DFT results

Q: What does PBEsol+D3 give for zinc blende indium arsenide (F4̄3m) (under biaxial strain of -3% in the (001) plane)?
A: The energy relative to the unstrained cell is 12.14 meV/atom and the mean in-plane stress, positive in tension is -2.412 GPa.

Q: What does SevenNet-0 (machine-learned potential) give for the indium gallium aluminum nitride InGaAl₄N₆ (P3m1)?
A: The shear modulus (Hill average) is 90.37 GPa, the Young's modulus (Hill average) is 233.1 GPa, the elastic constant C11 is 311.2 GPa, the elastic constant C12 is 132.8 GPa, the elastic constant C13 is 109.5 GPa and the elastic constant C33 is 336.6 GPa.

Q: What does PBEsol0 give for the iron indium oxide FeInO₃ (R32)?
A: The magnetic moment is 0.00 μB per atom.

Q: What does SCAN give for Sr2TiMnO6 (P4/mmm) (-1.6% biaxial strain in the (001) plane) (remark: not the ground state)?
A: The largest spin moment on one atom is 2.589 μB.

Q: What does MACE-MPA-0 (machine-learned potential) give for CdIn₂GeO₆ (P6̄m2)?
A: The shear modulus (Hill average) is 27.47 GPa, the Young's modulus (Hill average) is 74.05 GPa, the elastic constant C11 is 188.1 GPa, the elastic constant C12 is 152.1 GPa, the elastic constant C13 is 44.71 GPa and the elastic constant C33 is 62.09 GPa.

Task: estimate the DFT-PBE result for yttrium oxide (P2₁/m).
Answer: shortest distance from Y to another atom 2.203 Å

Q: What does PBE+U give for BaNi₂B₂O₆ (I4/mcm)?
A: The largest spin moment on one atom is 1.760 μB.

Task: estimate the DFT-PBE result for the zirconium tungsten nitride ZrW₅N₆ (C2/m).
Answer: density of states within about 0.4 eV of the Fermi level 0.429 states/eV per atom

Q: What does rev-vdW-DF2 give for the Co-Ni-Cu compound CoNi₄Cu₅ (P6̄m2) ((0001)-plane biaxial strain: -2.25%, cell clamped out of plane) (remark: doubtful)?
A: The density of states within about 0.2 eV of the Fermi level is 1.089 states/eV per atom, the energy relative to the unstrained cell is 17.45 meV/atom and the mean in-plane stress, positive in tension is -11.89 GPa.

Task: estimate the DFT-r2SCAN result for the Pt-Ga compound Pt₂Ga (P6̄2m).
Answer: volume 14.9 Å³ per atom
Experimentally, Pt2Ga (Pmma) has a volume of 14.74 Å³/atom (diffraction).

Q: What does DFT-PBEsol give for a free-standing 2D crystal of niobium dioxide?
A: The work function is 7.08 eV.

Task: estimate the HSE06@PBE result for the strontium zirconium tin oxide Sr₂ZrSnO₆ (P4/m) (under biaxial strain of -0.5% in the (110) plane).
Answer: calculated smallest direct gap 5.764 eV

Q: What does DFT-PBEsol give for the cesium copper oxide Cs₃CuO (P6₃/mmc) (uniaxially strained by -1% along [11̄00]) (remark: doubtful)?
A: The mean transverse strain is 0.258 %.

Task: estimate the PBE+D3(BJ) result for indium monosulfide (C2/m).
Answer: shear modulus (Hill average) 19.96 GPa, Young's modulus (Hill average) 50.66 GPa and Poisson's ratio (Hill average) 0.269

Task: estimate the DFT-PBEsol result for the ruthenium nickel silicide RuNiSi₂ (P2₁).
Answer: volume 11.9 Å³ per atom

Task: estimate the DFT-PBEsol result for Ga3Al5N3As5 (Cm) (+1% biaxial strain in the (100) plane).
Answer: energy relative to the unstrained cell 1.566 meV/atom and mean in-plane stress, positive in tension 1.391 GPa

Task: estimate the SevenNet-l3i5+D3(BJ) (machine-learned potential) result for a free-standing 2D crystal of InSbSTe₂ (at the lattice parameters of BiSbSTe₂) (remark: without LO-TO splitting).
Answer: highest zone-center phonon 246 cm⁻¹

Q: What does r2SCAN+SOC give for the Ta-W compound TaW₆ (C2/m) (under biaxial strain of -3.6% in the (001) plane) (remark: doubtful: the k-mesh, or the interpolation on it, may be too coarse)?
A: The density of states within about 0.2 eV of the Fermi level is 0.355 states/eV per atom.

Task: estimate the MACE-MPA-0+D3(BJ) (machine-learned potential) result for wurtzite indium antimonide (under biaxial strain of +0.8% in the (0001) plane) (remark: without LO-TO splitting).
Answer: highest zone-center phonon 180 cm⁻¹
Measurements on unstrained InSb (F-43m) find a highest zone-centre phonon of 179.5 cm⁻¹ (300 K, THz-TDS and far-FTIR reflectivity).

Q: What does DFT-PBEsol give for the indium manganese iron oxide In₂MnFeO₆ (P6̄m2)?
A: The volume is 11.7 Å³ per atom.

Task: estimate the DFT-r2SCAN result for the hafnium niobium oxide HfNbO₄ (R3̄m) (uniaxially strained by +2.4% along [0001]).
Answer: density of states within about 0.2 eV of the Fermi level 0.892 states/eV per atom, energy relative to the unstrained cell 2.499 meV/atom and uniaxial stress, positive in tension 4.152 GPa

Task: estimate the MACE-MPA-0 (machine-learned potential) result for the cadmium mercury selenide CdHgSe₂ (P3m1).
Answer: shear modulus (Hill average) 12.81 GPa, Young's modulus (Hill average) 34.65 GPa, elastic constant C11 56.68 GPa, elastic constant C12 33.68 GPa, elastic constant C13 25.77 GPa and elastic constant C33 67.27 GPa

Task: estimate the DFT-PBE result for Hf3WSi2 (C2) (on the lattice of Ta3WSi2).
Answer: density of states within about 0.4 eV of the Fermi level 0.503 states/eV per atom

Q: What does MACE-MPA-0 (machine-learned potential) give for the magnesium cadmium zinc selenide MgCdZn₂Se₄ (P3m1) (remark: without LO-TO splitting)?
A: The highest zone-center phonon is 293 cm⁻¹.

Task: estimate the rev-vdW-DF2 result for GaB₅N₃P₃ (P6̄m2) (P = 1.5 GPa).
Answer: hole mass (harmonic mean over directions) 0.195 m_e

Task: estimate the PET-OMAD-S (machine-learned potential) result for the Cu-Al compound Cu₆Al₅ (C2/c) (under biaxial strain of +2% in the (001) plane).
Answer: energy relative to the unstrained cell 3.927 meV/atom and mean in-plane stress, positive in tension 2.067 GPa

Q: What does PET-OMAD-S (machine-learned potential) give for the magnesium zinc oxide MgZnO₂ (Cmmm) (under biaxial strain of +0.8% in the (001) plane)?
A: The energy relative to the unstrained cell is 0.618 meV/atom and the mean in-plane stress, positive in tension is 1.006 GPa.

Task: estimate the DFT-PBE result for A15 niobium-germanium.
Answer: density 8.489 g/cm³, mean distance to the nearest neighbour 2.657 Å, lattice constant a 5.161 Å and mean distance from the Ge site to its 12 nearest neighbours 2.885 Å
Measurements on it find a density of 8.47 g/cm³ (β-W type, X-ray density) and a = 5.174 Å (A15).

Q: What does MACE-MPA-0 (machine-learned potential) give for the aluminum indium oxide AlInO₃ (R3c) (uniaxially strained by -1.5% along [112̄0])?
A: The lowest optical phonon at the zone centre (negative if imaginary) is 140.6 cm⁻¹.

Task: estimate the DFT-PBEsol result for Fe7CoPdNi5 (P4mm).
Answer: volume 11.1 Å³ per atom

Q: What does revPBE give for RuCuAl (F-43m)?
A: The calculated band gap is 0.00 eV.

Q: What does HSEsol give for ZrSiC₂ (P6₃mc)?
A: The calculated smallest direct gap is 1.536 eV.